Simulation summary

DFT (PBEsol) gives a sheet of SSeTi a cell parameter a of 3.409 Å and a vertical distance between the top and bottom atoms of 2.975 Å. DFT (PBEsol) predicts that Ga3Al2Sb5 (Cm) has a cell parameter a of 7.498 Å, a b of 4.356 Å, a c lattice constant of 17.83 Å, a crystallographic density Dx of 5.019 g/cm^3, a mean NN distance of 2.649 Å and an avg. distance from Ga to its 4 NNs of 2.652 Å. r2SCAN meta-GGA gives orthorhombic MoTi (Cmmm) a cell parameter a of 3.179 Å, a b of 4.663 Å and a c lattice constant of 4.266 Å. DFT (PBEsol) predicts that N on the O site (NO) in rhombohedral CGa2O (R3m) (1 in every 7 substituted) has a cell parameter a of 3.271 Å, a c lattice constant of 15.86 Å, a mean dopant-site bond length (CN = 4) of 1.977 Å and a ΔV/V (per-atom volumes) of -0.729 %. DFT (PBE) predicts that Cl substituting for O (4-fold site) in SrRuO3 (Imma) (16.7% Cl) has a cell parameter a of 5.878 Å, a b of 8.081 Å, a c lattice constant of 5.878 Å, a mean dopant-site bond length (CN = 2) of 2.401 Å and a ΔV/V (per-atom volumes) of 11.95 %. DFT (PBE) predicts that GaScAlN3 (Imm2) has a cell parameter a of 3.026 Å, a b of 4.379 Å, a c lattice constant of 9.035 Å, a crystallographic density Dx of 5.096 g/cm^3, a mean NN distance of 2.085 Å and an avg. distance from Ga to its 6 NNs of 2.157 Å. DFT (PBEsol) gives Cd on the Zn site (CdZn) (site 5 of 5) in monoclinic SZn (Cm) (1 in every 15 substituted) a cell parameter a of 6.600 Å, a b of 3.811 Å, a c lattice constant of 15.74 Å, a mean dopant-site bond length (CN = 4) of 2.490 Å and a ΔV/V (per-atom volumes) of 1.805 %. DFT (PBEsol) gives cubic Ru2TaTi (Fm-3m) a cell parameter a of 6.189 Å, a crystallographic density Dx of 12.07 g/cm^3, a mean NN distance of 2.680 Å and a shortest interatomic distance of 2.680 Å. PBE+D3(BJ) predicts that triclinic HfS8Sn3 (P1) has a cell parameter a of 3.648 Å, a b of 6.360 Å and a c lattice constant of 12.21 Å. DFT (PBEsol) predicts that Te on the Br site (TeBr) in orthorhombic BrF2NTi2 (Pmmm) (16.7% Te doping) has a cell parameter a of 3.115 Å, a b of 3.902 Å, a c lattice constant of 7.019 Å, a mean dopant-site bond length (CN = 4) of 2.695 Å and a ΔV/V (per-atom volumes) of 1.026 %. DFT (PBEsol) gives a (111) film of CuNi3 (~8 Å thick) a cell parameter a of 4.929 Å, a mean NN distance of 2.434 Å and a vertical distance between the top and bottom atoms of 6.128 Å. DFT (PBEsol) predicts that I on the Te site (ITe) in trigonal MgS3TeZn3 (P3m1) (1 in every 4 substituted) has a cell parameter a of 3.992 Å, a c lattice constant of 13.02 Å, a mean dopant-site bond length (CN = 4) of 2.775 Å and a ΔV/V (per-atom volumes) of 1.525 %. PBE+D3(BJ) predicts that MoNbS4 (P-6m2) has a cell parameter a of 3.226 Å and a c lattice constant of 11.97 Å. rev-vdW-DF2 predicts that trigonal CrS3Sb (P3m1) has a cell parameter a of 3.781 Å, a c lattice constant of 9.096 Å, a crystallographic density Dx of 3.979 g/cm^3, a mean NN distance of 2.414 Å and an avg. interlayer spacing of 9.096 Å. DFT (PBE) gives N on the O site (NO) (3-fold site) in orthorhombic O4SiSn (Cmmm) (1 in every 16 substituted) a cell parameter a of 6.351 Å, a b of 6.535 Å, a c lattice constant of 2.985 Å, a mean dopant–nearest-neighbour distance of 1.798 Å and a ΔV/V (per-atom volumes) of 1.014 %. DFT (PBE) predicts that tetragonal B4CoFeMo4 (P4/m) has a cell parameter a of 5.721 Å, a c lattice constant of 3.181 Å, a crystallographic density Dx of 8.639 g/cm^3, a mean NN distance of 2.121 Å and an avg. distance from Mo to its 6 NNs of 2.329 Å. DFT (PBEsol) gives trigonal AlSb (P3m1) (ε_biaxial = -0.75%, strain plane (0001)) a cell parameter a of 4.317 Å and a c lattice constant of 7.153 Å. r2SCAN meta-GGA gives Sb4SeTe5 (Cm) a cell parameter a of 21.27 Å, a b of 4.261 Å, a c lattice constant of 7.380 Å and a lattice angle β of the conventional cell of 96.85 °. DFT (PBE) gives monoclinic GeIrPtSi (P21/m) a cell parameter a of 5.508 Å, a b of 3.652 Å, a c lattice constant of 6.247 Å, a crystallographic density Dx of 12.90 g/cm^3, a mean NN distance of 2.443 Å and a lattice angle β of the conventional cell of 90.63 °. DFT (PBEsol) predicts that epsilon-Cu3Sn (Pmmn) has a cell parameter a of 4.266 Å, a b of 5.396 Å, a c lattice constant of 4.813 Å, a crystallographic density Dx of 9.274 g/cm^3, a mean NN distance of 2.599 Å and a shortest interatomic distance of 2.567 Å. Experiment gives Cu3Sn (Pmmn) a = 4.32, b = 5.49, c = 4.74 Å (diffraction, on the paper's own axes) and a density of 8.9 g/cm³ (orthorhombic Cu3Ti type). DFT (PBEsol) gives tetragonal Al2LaPd2 (P4/nmm) a cell parameter a of 4.402 Å, a c lattice constant of 9.967 Å, a crystallographic density Dx of 6.978 g/cm^3, a mean NN distance of 2.666 Å and a shortest interatomic distance of 2.488 Å. Experimentally, it has a = 4.439, c = 9.915 Å (tetragonal CaBe2Ge2 type, powder X-ray diffraction). DFT (PBE) gives Cl on the S site (ClS) (next to 1 Ca and 3 Cd) in trigonal Ca2CdHgS4 (P3m1) (1 in every 16 substituted) a cell parameter a of 4.424 Å, a c lattice constant of 13.88 Å, a mean dopant-site bond length (CN = 4) of 2.914 Å and a ΔV/V (per-atom volumes) of 1.907 %. rev-vdW-DF2 predicts that Bi on the Se site (BiSe) in trigonal MoSeTe3W (P3m1) (1 in every 4 substituted) has a cell parameter a of 3.505 Å, a c lattice constant of 13.76 Å, a mean dopant-site bond length (CN = 3) of 2.827 Å and a ΔV/V (per-atom volumes) of 1.268 %. DFT (PBEsol) predicts that N on the O site (NO) (site 2 of 3) in orthorhombic BaHf2O6Sr (Cmmm) (16.7% N doping) has a cell parameter a of 8.199 Å, a b of 8.402 Å, a c lattice constant of 4.145 Å and a ΔV/V (per-atom volumes) of 1.982 %. DFT (PBEsol) gives rhombohedral AlN2Sc (R-3m) a cell parameter a of 3.030 Å, a c lattice constant of 14.68 Å, a crystallographic density Dx of 4.268 g/cm^3, a mean NN distance of 2.109 Å and a shortest interatomic distance of 2.083 Å. DFT (PBEsol) gives Sb on the Ge site (SbGe) (site 5 of 5) in rhombohedral Ge5Si7 (R3) (1 in every 10 substituted) a cell parameter a of 6.820 Å, a c lattice constant of 19.32 Å, a mean dopant-site bond length (CN = 4) of 2.596 Å and a ΔV/V (per-atom volumes) of 2.063 %. DFT (PBE) gives trigonal Al3Ga2InN6 (P3m1) a cell parameter a of 3.224 Å and a c lattice constant of 15.82 Å. DFT (PBEsol) gives PtIrSi2 (Pmn21) a cell parameter a of 3.536 Å, a b of 5.421 Å, a c lattice constant of 6.019 Å, a crystallographic density Dx of 12.76 g/cm^3, a mean NN distance of 2.400 Å and a shortest interatomic distance of 2.399 Å. PBE+D3(BJ) predicts that Ti on the Sb site (TiSb) (site 2 of 4) in triclinic S5Sb4Se (P1) (1 in every 12 substituted) has a cell parameter a of 3.882 Å, a b of 6.766 Å, a c lattice constant of 9.317 Å, a mean dopant-site bond length (CN = 6) of 2.524 Å and a ΔV/V (per-atom volumes) of -1.195 %. DFT (PBE) gives tetragonal CGeSn2 (P-4m2) a cell parameter a of 3.963 Å and a c lattice constant of 5.756 Å. DFT (PBEsol) gives Nb on the Hf site (NbHf) in tetragonal HfN3Ti2 (I4/mmm) (1 in every 5 substituted) a cell parameter a of 3.054 Å, a c lattice constant of 12.92 Å, a mean dopant-site bond length (CN = 6) of 2.171 Å and a ΔV/V (per-atom volumes) of -0.744 %. DFT (PBEsol) gives cubic O3SrZr a cell parameter a of 4.127 Å, a crystallographic density Dx of 5.357 g/cm^3, a mean NN distance of 2.235 Å and an avg. distance from Zr to its 6 NNs of 2.064 Å. Measurements on O3SrZr (Pm-3m) find a = 4.154 Å (cubic perovskite, high-temperature phase, stable above 1360 K) and a density of 5.48 g/cm³ (cubic, theoretical (X-ray) density).